Calculated properties

Task: estimate the DFT (PBE) result for RbScCuN₂ (P4̄m2) ([100]–[001] shear strain: +1.8%).
Answer: mean nearest-neighbor separation 2.295 Å, shortest center-to-vertex distance in the Sc coordination polyhedron 2.105 Å and maximum first-shell Sc–neighbour separation r_max 2.105 Å

Q: What does HSE06@PBE give for zirconium germanate (Pmn2₁) (+3% biaxial strain in (100), no Poisson relaxation)?
A: The theoretical direct band gap is 3.275 eV.

Task: estimate the PET-OMat-S (machine-learned potential) result for ordered Hf₀.₂₅Zr₀.₂₅Ti₀.₅Si (Pm) (under biaxial strain of -0.5% in the (001) plane).
Answer: average volume per atom 16.2 Å³ per atom

Q: What does revPBE+D3 give for BiSb₃S₆ (R3m) (remark: doubtful: the gap is so narrow that the bands may be inverted)?
A: The mh* (harmonic average over directions) is 0.257 m0.

Task: estimate the MACE-MPA-0 (machine-learned potential) result for V3AlO6 (R3) (remark: without LO-TO splitting).
Answer: highest-frequency Γ mode without LO–TO splitting 823 cm^-1

Q: What does PET-OMAD-S (machine-learned potential) give for Sn2CGe (R3m)?
A: The lowest ω_opt(Γ) (< 0 if imaginary) is 60.54 cm^-1.

Task: estimate the DFT (r2SCAN) result for CsCuS2 (Cmcm).
Answer: mh* (harmonic average over directions) 2.369 m0

Q: What does SevenNet-0 (machine-learned potential) give for ScZn₂Ge₂ (I4/mmm)?
A: The average volume per atom is 17.6 Å³ per atom.

Q: What does MACE-MPA-0 (machine-learned potential) give for Ba₂TiPbO₆ (P4/mmm) (remark: without LO-TO splitting)?
A: The highest-frequency Γ mode without LO–TO splitting is 643 cm^-1.

In experiments on InSe (R3m), the formation enthalpy is -118 kJ/mol (at 298 K).
Task: estimate the PBE+D3 result for rock-salt indium monoselenide.
Answer: ΔEf -0.47 eV/atom

Q: What does GFN1-xTB (tight binding) give for Ti₃HfCN₃ (R3m) (under biaxial strain of +4.5% in the (0001) plane)?
A: The E(ε) − E(0) is 44.67 meV/atom and the avg. in-plane stress (+ = tension) is 15.09 GPa.

Q: What does DFT-LDA give for ordered Ba₀.₅Sr₀.₅HfO₃ (Amm2)?
A: The unit cell dimension a is 8.179 Å, the unit cell dimension b is 5.784 Å, the cell length c is 5.784 Å, the density ρ is 8.228 g/cm³ and the mean nearest-neighbor separation is 2.205 Å.

Q: What does GW (G₀W₀@PBE) give for Sc2GaN3 (P-3m1) (on the lattice of Sc2InN3)?
A: The theoretical direct band gap is 2.855 eV.

Q: What does AM05 give for Rb₂PdTe₂ (Immm) (under biaxial strain of +3% in the (001) plane)?
A: The theoretical direct band gap is 1.218 eV.

Task: estimate the DFT (r2SCAN) result for Si2GeSn (P3m1) (-4.5% biaxial strain in the (0001) plane, other dimensions held).
Answer: DOS within ~0.2 eV of EF 0.229 states/eV per atom, E(ε) − E(0) 50.48 meV/atom and avg. in-plane stress (+ = tension) -8.439 GPa

Task: estimate the DFT (PBE) result for ordered Hf₀.₂₅Ti₀.₇₅O₂ (P2/m) (under biaxial strain of -0.5% in the (001) plane) (remark: doubtful).
Answer: electron band mass 0.91 m0

Q: What does PET-OMAD-S+D3(BJ) (machine-learned potential) give for ZrSiC2 (R3m)?
A: The C44 is 22.49 GPa, the VRH Poisson's ratio is 0.352, the longitudinal sound velocity vl (polycrystalline) is 7.217 km s⁻¹, the polycrystalline transverse sound velocity is 3.449 km s⁻¹ and the Debye characteristic temperature from elastic data is 491.9 K.

Q: What does PET-OMAD-S (machine-learned potential) give for Ti₂CdPb (Pmmm) (under biaxial strain of +1.5% in the (001) plane)?
A: The E(ε) − E(0) is 3.782 meV/atom and the avg. in-plane stress (+ = tension) is 2.115 GPa.

Q: What does DFT (PBEsol) give for CoNiSi2 (Pmn21) (+1.5% biaxial strain in the (100) plane)?
A: The maximum first-shell Si–neighbour separation r_max is 2.599 Å and the strain perpendicular to the (100) plane is -2.682 %.

Task: estimate the DFT (PBEsol) result for SrMgF4 (P4/mmm).
Answer: theoretical band gap 5.61 eV

Task: estimate the DFT (PBE) result for Ba2SnPbO6 (P4/mmm) (P4/mmm order with 33% unlike pairs).
Answer: ΔE vs. Fm3̄m order 5.762 meV/atom

Task: estimate the DFT (PBE) result for Ni₄Zn (R3̄m) (uniaxially strained by -0.8% along [0001]).
Answer: unit cell dimension a 2.543 Å, cell length c 30.32 Å, density ρ 8.806 g/cm³, mean nearest-neighbor separation 2.486 Å, shortest center-to-vertex distance in the Zn coordination polyhedron 2.534 Å and maximum first-shell Zn–neighbour separation r_max 2.543 Å

Q: What does PBE+D3(BJ) give for Janus SnSSe (P3m1) (remark: doubtful)?
A: The average ε∞ is 10.21.

In experiments on Li3PO4 (Pmn21), a = 6.115, b = 5.234, c = 4.845 Å (on the paper's own axes). In experiments on unstrained Li3PO4 (lithiophosphate, Pmn21), the density is 2.479 g/cm³ (calculated from lattice constants, X-ray cell).
Q: What does DFT (PBE) give for β-lithium phosphate (uniaxially strained by +1.6% along [001])?
A: The unit cell dimension a is 6.124 Å, the unit cell dimension b is 5.262 Å, the cell length c is 4.976 Å, the density ρ is 2.398 g/cm³, the mean nearest-neighbor separation is 1.709 Å and the shortest center-to-vertex distance in the Li coordination polyhedron is 1.943 Å.